Calculated properties

Crystal & Space group & Case & Method & Remark & Result & lab value \\
\hline
ScZr2CN2 & P3m1 & neutral Zr vacancy (next to 3 C and 3 N), 24-atom cell & LDA & - & density of electronic states g(E) within roughly 0.4 eV on either side of the Fermi level 0.250 states/eV per atom & - \\
TiNbC2 & P4/mmm, tetragonal & - & r²SCAN & - & V/N 11 Å³/atom & - \\
body-centered cubic Nb (001) & - & 9.9 Å film & SevenNet-0 (machine-learned potential) & - & surface formation energy 2.7 J/m² & Nb (Im-3m): mean surface energy 2.1 J/m² (high temperature, printed temperature unit doubtful) \\
W2Te3S & Cm, monoclinic & nanosheet, 1 layer & r2SCAN+rVV10 & - & average nearest-neighbor distance 2.562 Å; thickness d from the bottommost to the topmost atom 3.856 Å; lattice constant a 6.863 Å; cell parameter along the b axis 11.91 Å & - \\
Cd2TeS & P-4m2, tetragonal & - & GGA-PBEsol & doubtful: it includes the strain energy of another functional's geometry & CdTe–CdS mixing energy (F-43m endmembers as reference) 37.84 meV/atom & - \\
γ-SnF2 & P41212 & In substituting for Sn, 12.5% In & mBJ & - & total magnetization of the cell 1 μB; maximum spin magnetic moment on a single atom 0.575 μB & - \\
Al3InGa2N6 & P1 & - & HSE06@PBE & - & calculated band gap E_g 3.4 eV & - \\
orthorhombic Sr2Si & Pnma & - & PET-OMAD-S (machine-learned potential) & - & formation enthalpy -0.4 eV per atom & formation enthalpy -119.1 kJ/mol (powder, 298 K, Knudsen effusion mass spectrometry and weight loss) \\
HfTaO4 & R-3m, rhombohedral & - & PW91 & - & density of electronic states g(E) within roughly 0.2 eV on either side of the Fermi level 0.883 states/eV per atom & - \\
B3PN2 & - & nanosheet & GGA-PBE & - & E_vac − E_VBM 4.7 eV & - \\
TaNb4N5 (001) & I4/m, tetragonal & 6.5 Å film & PET-MAD-S 1.6 (machine-learned potential) & - & surface formation energy 1.4 J/m² & - \\
BiSeBr & Pnma, orthorhombic & neutral V_Bi, 24-atom cell, from the pure elements & PBE+D3(BJ) & - & formation energy E_f 2.9 eV & - \\
Bh CoPt & - & - & GGA-PBEsol & - & formation enthalpy 0.0 eV per atom & CoPt (P4/mmm): formation enthalpy -26.8 kJ/mol (ordered) \\
MoVSeTe3 & P3m1, trigonal & Sb_Te (site 1 of 3), 1 in 12 & MACE-MPA-0 (machine-learned potential) & doubtful: it includes the strain energy of another functional's geometry & substitutional energy 1.0 eV & - \\
CrNb2CN2 & Immm, orthorhombic & - & SevenNet-l3i5 (machine-learned potential) & - & G_H 84.81 GPa; E_Hill 223.5 GPa; ν (Hill average) 0.318; longitudinal sound velocity v_l (polycrystalline) 6.547 km s⁻¹; v_t (polycrystal) 3.385 km s⁻¹; Θ_D (elastic) 517.1 K & - \\
TaW2ZrSe6S2 & Pm, monoclinic & - & LDA & - & density of electronic states g(E) within roughly 0.4 eV on either side of the Fermi level 0.516 states/eV per atom & - \\